Calculated properties

| crystal | symmetry | system | method | remark | result | observed |
|---|---|---|---|---|---|---|
| rhombohedral Rb₂ScInCl₆ | R3̄, #148 | - | HSE06 | - | calculated maximum bandgap in the neighbourhood of the Fermi energy 4.075 eV; calculated gap between the highest occupied and lowest unoccupied levels 4.075 eV | - |
| La₂Sn₂O₇ pyrochlore | - | substitutional Nd impurity at the La site (Nd_{La}), on 1 of 8 sublattice sites | HISS | doubtful | calculated maximum bandgap in the neighbourhood of the Fermi energy 5.351 eV | undoped La2Sn2O7 (cubic, Fd-3m): optical gap 3.93 eV (hydrothermal powder, 13 nm crystallites, from absorption edge, UV-vis diffuse reflectance) |
| alpha-Zn₃V₂O₈ | - | substitutional Sn impurity at the vanadium site (Sn_{V}), on 1 of 4 sublattice sites | DD-r²SCANH | - | calculated maximum bandgap in the neighbourhood of the Fermi energy 3.666 eV; calculated gap between the highest occupied and lowest unoccupied levels 0.908 eV; net spin magnetic moment per cell 1 Bohr magnetons; largest local magnetic moment (spin contribution) 0.282 Bohr magnetons | undoped Zn3V2O8 (Cmce): band gap 2.96 eV (powder, UV-vis absorption edge with integrating sphere) |
| orthorhombic ZrGeSiN₄ | I2₁2₁2₁, #24 | - | r²SCAN | - | calculated maximum bandgap in the neighbourhood of the Fermi energy 2.976 eV; calculated gap between the highest occupied and lowest unoccupied levels 2.976 eV | - |
| monoclinic Ti₃Si₅C₈ | Pm, #6 | - | B3LYP | - | calculated maximum bandgap in the neighbourhood of the Fermi energy 2.359 eV; calculated gap between the highest occupied and lowest unoccupied levels 2.359 eV | - |
| tetragonal ordered RbSr₀.₅Ca₀.₅As | P4̄m2, #115 | neutral missing Sr atom (v_{Sr}), simulation box of 24 atoms | LDA | - | calculated maximum bandgap in the neighbourhood of the Fermi energy 0.695 eV; calculated gap between the highest occupied and lowest unoccupied levels 0.000 eV | - |
| trigonal KLiSO₄ | P31c, #159 | - | HSE06 | - | calculated maximum bandgap in the neighbourhood of the Fermi energy 7.191 eV; calculated gap between the highest occupied and lowest unoccupied levels 7.191 eV | - |
| beta-BeO | - | substitutional Pt impurity at the Be site (Pt_{Be}), Pt doping level: 12.5% | HSE06 | doubtful | calculated maximum bandgap in the neighbourhood of the Fermi energy 2.024 eV | undoped BeO (P63mc): band gap 10.59 eV (ground-state structure, not zinc-blende; at Γ) |